Simulation summary

AgGaS2 (R3m)
functional: PBE
remark: without LO-TO splitting
highest phonon wavenumber at q = 0 (without LO–TO splitting): 349 1/cm
experiment: AgGaS2 (I-42d): highest zone-centre phonon = 368 cm⁻¹ (a transverse E mode)

rhombohedral Mg2CaHgO4 (R3m, no. 160)
functional: PBE+D3(BJ)
hole effective mass (harmonic mean over directions): 1.407 m0

orthorhombic TiSiO4 (Cmmm, no. 65)
functional: GW (G0W0 from PBE)
calculated E_g^dir: 2.770 eV

orthorhombic TaW2MoSe8 (Pmm2, no. 25)
functional: PET-OMat-S (machine-learned potential)
remark: doubtful: it includes the strain energy of another functional's geometry
formation energy: -0.62 eV/atom

HgZn3S2Te2 (P3m1), -2% biaxial strain in the (0001) plane
functional: PBEsol+D3
remark: doubtful: so small a gap may close between the k-points
calculated VBM–CBM gap: 0.08 eV

CsLiS2 (P3m1)
functional: SevenNet-0+D3(BJ) (machine-learned potential)
remark: without LO-TO splitting
highest phonon wavenumber at q = 0 (without LO–TO splitting): 522 1/cm

monoclinic TiNbN2 (C2/m, no. 12), (001) biaxial strain, ε_∥ = -3%, ε_⊥ = 0
functional: MACE-MPA-0 (machine-learned potential)
strain energy E_s: 40.79 meV per atom
average in-plane stress (tensile positive): -22.91 GPa

orthorhombic KMnAlF6 (Imma, no. 74)
functional: PBE+U
magnetic moment: 0.00 μB per atom

trigonal KAgBr2 (P-3m1, no. 164), lattice fixed to that of KAgCl2
functional: r²SCAN
m_e*: 0.30 m0

hexagonal InNbS4 (P-6m2, no. 187), under uniaxial strain of +3% in the [11-20] direction, other dimensions fixed
functional: PBE+D3(BJ)
calculated VBM–CBM gap: 0.00 eV

monoclinic NiCu4 (C2/m, no. 12)
functional: PBE
shortest Ni nearest-neighbour distance: 2.528 angstrom
longest Ni–X distance (X = first-shell neighbor): 2.559 angstrom

Ta2O5 (Pmmn)
functional: PBE
total energy with respect to the I4/mmm structure: -108.3 meV per atom

Si6C5Ge (Cm), +1.5% shear strain between [100] and [010]
functional: PBE+D3
DOS near E_F (about ±0.4 eV): 0.084 states/eV per atom

cubic ZrPtGe (F-43m, no. 216)
functional: PBEsol
frequency of the lowest Γ-point optical mode (negative values denote imaginary frequencies): 178.5 1/cm

Ti3InO6 (R3)
functional: r²SCAN
DOS near E_F (about ±0.2 eV): 0.399 states/eV per atom
spin polarization near the Fermi level: 99.62 %
maximum local spin moment: 0.964 Bohr magnetons

tetragonal ordered Mg0.5Cd0.25Zn0.25O (P4mm, no. 99)
functional: PBEsol
hole effective mass (harmonic mean over directions): 0.655 m0
G_H: 69.82 GPa
isotropic Young's modulus in the Voigt–Reuss–Hill (VRH) scheme: 182.3 GPa
elastic stiffness c11: 273.9 GPa
elastic stiffness c12: 92.34 GPa

cubic perovskite BiAlO3, at 6 GPa
functional: PBEsol+D3(BJ)
cell volume per atom: 10.2 Å³ per atom

β-Mn2V2O7 (C2/m, no. 12), under uniaxial strain of +2.4% in the [010] direction, other dimensions fixed
functional: SCAN
calculated VBM–CBM gap: 0.38 eV
experiment: unstrained Mn2V2O7 (beta, monoclinic thortveitite-like, C2/m): band gap = 1.75 eV (powder, UV-vis diffuse reflectance)

rhombohedral MnZnTe2 (R3m, no. 160)
functional: r2SCAN+rVV10
remark: not the ground state
calculated VBM–CBM gap: 0.60 eV
experiment: MnZnTe2 (alloy, F-43m): optical gap = 2.0 eV (UV-vis-NIR absorption edge)

monoclinic ordered Mg0.375Zn0.625O (Pm, no. 6), -1% uniaxial deformation along [001]
functional: LDA
longest O–X distance (X = first-shell neighbor): 1.970 angstrom
mean transverse strain ε_trans: 0.365 %

hexagonal K3Mo2Cl9 (P63/mmc, no. 194), +2.4% isotropic strain within the (0001) plane
functional: PBE
cell volume per atom: 29.1 Å³ per atom
experiment: unstrained K3Mo2Cl9 (P63/m): volume = 25.91 Å³/atom (diffraction)

rhombohedral ordered In0.5Al0.5SnO3 (R3, no. 146), +1% isotropic strain within the (0001) plane
functional: LDA
calculated E_g^dir: 1.491 eV

pyrochlore Sc2Ge2O7, -0.8% isotropic strain within the (111) plane
functional: rigid-ion Morse (force field)
cell volume per atom: 10.3 Å³ per atom

8H-SiC (P63mc, no. 186), under uniaxial strain of +1.5% in the [11-20] direction, other dimensions fixed
functional: Tersoff (force field)
strain energy E_s: 3.471 meV per atom
stress along the uniaxial loading direction (positive for tension): 7.088 GPa

Hf2TiS6, freestanding sheet
functional: PBEsol
conduction band minimum below the vacuum level: 5.59 eV

tetragonal BaO2 (I4/mmm, no. 139)
functional: PBE+D3(BJ)
frequency of the lowest Γ-point optical mode (negative values denote imaginary frequencies): 152.7 1/cm
ε_∞ (isotropic average): 3.555
mean long-wavelength refractive index: 1.885
birefringence n_∥ − n_⊥ relative to the optic axis: 0.060
experiment: refractive index = 1.775 (at 589 nm, middle principal value)

monoclinic Pt2CoNiSi4 (Pm, no. 6)
functional: r²SCAN
DOS near E_F (about ±0.2 eV): 0.263 states/eV per atom

tetragonal ordered Ge0.75Si0.25 (P-4m2, no. 115)
functional: Tersoff (force field)
frequency of the lowest Γ-point optical mode (negative values denote imaginary frequencies): 169.1 1/cm

SrCl2 (Pnnm)
functional: HSE06
calculated E_g^dir: 6.759 eV
experiment: SrCl2 (Fm-3m): band gap = 7.5 eV (Cl K and L2)

Sn3S2Se4 (P3m1)
functional: PBE+D3(BJ)
hole effective mass (harmonic mean over directions): 0.635 m0

Sb2OTe2, freestanding sheet, isotropic in-plane strain of -1.5%
functional: PBE
hole effective mass (harmonic mean over directions): 0.463 m0
strain energy E_s: 3.261 meV per atom
avg. in-plane σ_2D (tension > 0): -0.710 N/m

orthorhombic Ti2CSi (Pmm2, no. 25), +1.6% isotropic strain within the (001) plane
functional: PBEsol
cell volume per atom: 13.6 Å³ per atom